First-principles data

| crystal | symmetry | system | measured | method | remark | result |
|---|---|---|---|---|---|---|
| VZrSiGe | No. 25 | (001)-plane biaxial strain: +2.4% | - | MACE-MPA-0 (machine-learned potential) | doubtful: it relaxed to a cell whose proportions differ from the given one's by over 8% | average volume per atom 17.1 A^3/atom |
| intermetallic Au3In4Sn2 | No. 164 | ordered P-3m1 structure with 33% unlike-atom pairs | - | PET-OMat-S (machine-learned potential) | - | E − E(P3m1 ordering) -4.966 meV atom⁻¹ |
| PtHfS2Se2 | No. 10 | using the TiPtS2Se2 cell parameters | - | DFT (LDA) | doubtful | DOS near EF (about ±0.2 eV) 0.098 states/eV per atom |
| Mo4SeS | No. 156 | - | - | r²SCAN+rVV10 | doubtful: it includes the strain energy of another functional's geometry | formation energy per atom 0.11 eV per atom |
| molybdenum iron nitride (Mo3Fe3N) | No. 227 | - | a = 11.078 Å (powder X-ray diffraction) | DFT-PBE | not the ground state | length of lattice vector a 11.01 angstrom; mass density 9.356 g/cm^3; mean nearest-neighbour distance 2.218 angstrom; minimum distance from Mo to its nearest neighbors 2.122 angstrom; maximum first-shell Mo–neighbour separation r_max 2.122 angstrom |
| indium gallium antimonide (InGaSb2) | No. 156 | (0001)-plane biaxial strain: +1% | - | DFT-PBEsol | - | minimum optical phonon frequency ω_min at the Γ point (imaginary modes negative) 31.01 1/cm |
| tantalum zirconium nitride (TaZrN2) | No. 156 | - | - | r²SCAN+rVV10 | - | calculated Eg 0.00 eV |
| rutile-type NiF2 | - | (001) biaxial strain, ε∥ = +1.6%, ε⊥ = 0 | - | PBE+U | - | total magnetic moment per atom 0.00 Bohr magnetons per atom |
| face-centered cubic Pd | - | - | C44 71.73 GPa (single crystal, 300 K) | DFT-r2SCAN | - | C44 62.98 GPa |
| ruthenium cobalt nickel silicide (RuCo2NiSi8) | No. 8 | ε_[001] = +1%, uniaxial | - | DFT-PBEsol | - | maximum first-shell Ru–neighbour separation r_max 2.441 angstrom; average transverse strain -0.347 % |
| Cd3S2Se | No. 10 | (001)-plane biaxial strain: -1.6% | - | DFT-r2SCAN | doubtful: the gap is so narrow that the bands may be crossed or inverted | calculated Eg 0.12 eV |
| chromium titanium zirconium nitride (CrTiZrN3) | No. 156 | - | - | RPBE | doubtful: it includes the strain energy of another functional's geometry | formation energy per atom -1.09 eV per atom |
| manganese iron germanide (MnFe3Ge8) | No. 21 | ε_[010] = +1%, uniaxial | - | DFT (LDA) | - | maximum first-shell Ge–neighbour separation r_max 3.100 angstrom; average transverse strain -0.216 % |
| GeSi2O6 | No. 5 | ε_[100] = -2.4%, uniaxial | - | DFT-PBE | - | electron effective mass m* 0.54 m_e |
| Al4Te2SeS | P3m1 | -3% biaxial strain in the (0001) plane | - | GW (G₀W₀@PBEsol) | - | calculated Eg 1.13 eV |
| CdFeOS | R3m | -1.5% uniaxial strain along [0001] | - | PET-OMat-S (machine-learned potential) | doubtful: it relaxed to a cell whose proportions differ from the given one's by over 8% | E_strain 1.337 meV atom⁻¹; uniaxial stress (tension positive) -1.773 GPa |